Task: estimate the r²SCAN result for Rh3InC (Pm-3m).
Answer: V/N 13.7 A^3/atom

Task: estimate the r²SCAN result for monoclinic RhPtGa₂ (P2₁).
Answer: V/N 14.5 A^3/atom

Q: What does r2SCAN+D4 give for Ta2Te (P4/mmm)?
A: The V/N is 21.9 A^3/atom.

Task: estimate the r²SCAN result for monoclinic SmThN₂Br (P2/m).
Answer: V/N 21.0 A^3/atom

Q: What does r²SCAN give for hexagonal KBaHg₂Sn₂ (P-6m2)?
A: The V/N is 30.6 A^3/atom.

Task: estimate the r²SCAN result for CsLaHg2Zn2 (P-3m1).
Answer: V/N 31.0 A^3/atom

Q: What does r²SCAN give for tetragonal BaScO₂F (P4/mmm)?
A: The V/N is 14.4 A^3/atom.

Task: estimate the r2SCAN+rVV10 result for orthorhombic Cs₂P₃ (Fmmm).
Answer: V/N 35.0 A^3/atom
As measured, Cs2P3 (Fmmm) has a volume of 35.29 Å³/atom (diffraction).

Q: What does r2SCAN+rVV10 give for tetragonal YZrSb (I4/mmm)?
A: The V/N is 25.1 A^3/atom.

Task: estimate the r2SCAN+D4 result for rhombohedral TiS₂ (R-3m).
Answer: V/N 21.4 A^3/atom
Measurements on TiS2 (C2/m) find a volume of 39.12 Å³/atom (diffraction).

Task: estimate the r²SCAN result for rhombohedral BaSr₂Au (R-3m).
Answer: V/N 48.3 A^3/atom

Q: What does r2SCAN+rVV10 give for trigonal NaPbLaF₆ (P3)?
A: The V/N is 14.2 A^3/atom.

Task: estimate the r²SCAN result for tetragonal SrPdGe₃ (I4mm).
Answer: V/N 20.8 A^3/atom

Q: What does rev-vdW-DF2 give for MoTe3SeI (P-1)?
A: The V/N is 31.9 A^3/atom.

Q: What does r²SCAN give for rhombohedral SrTiO₃ (R3m)?
A: The V/N is 12.0 A^3/atom.
In the lab, SrTiO3 (Pm-3m) shows a volume of 11.91 Å³/atom (diffraction).

Task: estimate the r2SCAN+rVV10 result for InSeCl (P21/m).
Answer: V/N 26.9 A^3/atom

Task: estimate the r²SCAN result for tetragonal NaMg₂Pd₂Pt (P4/mmm).
Answer: V/N 16.5 A^3/atom

Q: What does r2SCAN+rVV10 give for rhombohedral KBa₂NH₂ (R-3m)?
A: The V/N is 22.3 A^3/atom.

Task: estimate the r2SCAN+rVV10 result for triclinic TlPbTe₂Cl₂ (P-1).
Answer: V/N 30.3 A^3/atom

Q: What does r²SCAN give for trigonal LiScS₂ (P3m1)?
A: The V/N is 19.6 A^3/atom.

Q: What does r2SCAN+D4 give for rhombohedral AgCuTeBr₆ (R3)?
A: The V/N is 29.3 A^3/atom.

Task: estimate the r2SCAN+rVV10 result for cubic Cs₂NaCoCl₆ (Fm-3m).
Answer: V/N 25.6 A^3/atom

Q: What does r²SCAN give for cubic Th₃SnN (Pm-3m)?
A: The V/N is 24.9 A^3/atom.

Q: What does r2SCAN+rVV10 give for orthorhombic RbHgI₃ (Ama2)?
A: The V/N is 45.3 A^3/atom.

Task: estimate the PBE result for orthorhombic Ba₂PtBi₂ (Imm2).
Answer: V/N 35.6 A^3/atom

Task: estimate the r2SCAN+rVV10 result for orthorhombic InAl₂As₃ (Imm2).
Answer: V/N 24.3 A^3/atom

Q: What does PBEsol give for tetragonal Li₅Pt₃Sb₃ (I-4m2)?
A: The V/N is 16.4 A^3/atom.

Task: estimate the r²SCAN result for YbZn2P2 (P-3m1).
Answer: V/N 18.4 A^3/atom
Measurements on it find a volume of 19.02 Å³/atom (diffraction).

Q: What does r²SCAN give for LiThCuP2 (P3m1)?
A: The V/N is 19.0 A^3/atom.

Q: What does r2SCAN+rVV10 give for tetragonal HgGaBSe₄ (I-4)?
A: The V/N is 22.2 A^3/atom.

Q: What does PBEsol give for rhombohedral perovskite CsGeCl₃?
A: The V/N is 29.9 A^3/atom.

Task: estimate the r2SCAN+U result for monoclinic Li₃Ni₅FeO₉ (C2/m).
Answer: V/N 8.8 A^3/atom